Simulation summary

Ta2Se (P4/nmm, #129), +3% biaxial strain in the (001) plane / rVV10 / volume 20.5 Å³ per atom [measured: unstrained Ta2Se (P4/nmm): volume 18.67 Å³/atom (diffraction)]
SnGe (P-6m2) / GFN1-xTB (tight binding) / volume 28.3 Å³ per atom
MoTiC2 (R3m, #160) / r2SCAN+SOC / volume 10.3 Å³ per atom
BaCaAu2Zn2 (C2/m) / r2SCAN meta-GGA / volume 24.6 Å³ per atom
Sn2PtCaSi (I4mm, #107) / r2SCAN meta-GGA / volume 22.6 Å³ per atom
Sr2Sn (Fm-3m) / DFT (PBEsol) / volume 41.4 Å³ per atom [measured: Sr2Sn (Pnma): volume 37.95 Å³/atom (diffraction)]
sodium hexafluorobismuthate (P312, #149) / PET-MAD-S 1.6 (machine-learned potential) / volume 15.5 Å³ per atom [measured: NaBiF6 (R-3): volume 16.36 Å³/atom (diffraction)]
MoWGeSi3 (Cm, #8) / r2SCAN meta-GGA / volume 13.8 Å³ per atom
In9Zr2Hf (Fmmm, #69) / HSE06 hybrid DFT / volume 22.3 Å³ per atom
GaZnTiLi (Pmmm, #47) / vdW-DF-cx / volume 14.9 Å³ per atom
pyrochlore V2Lu2O7, -1.2% uniaxial strain along [110] / DFT (PBEsol) / volume 10.8 Å³ per atom
InAlP2 (I-42d), -1.5% biaxial strain in the (001) plane / PET-OMat-S (machine-learned potential) / volume 23.0 Å³ per atom
Al4CuAg2 (P4/mmm, #123) / DFT (PBEsol) / volume 16.1 Å³ per atom
SnSi3S4Te4 (P1) / r2SCAN+rVV10 / volume 30.3 Å³ per atom
GaCoGe (F-43m, #216) / r2SCAN meta-GGA / volume 14.5 Å³ per atom
CsRbAg2Se2 (P4mm) / OFR2 / volume 28.5 Å³ per atom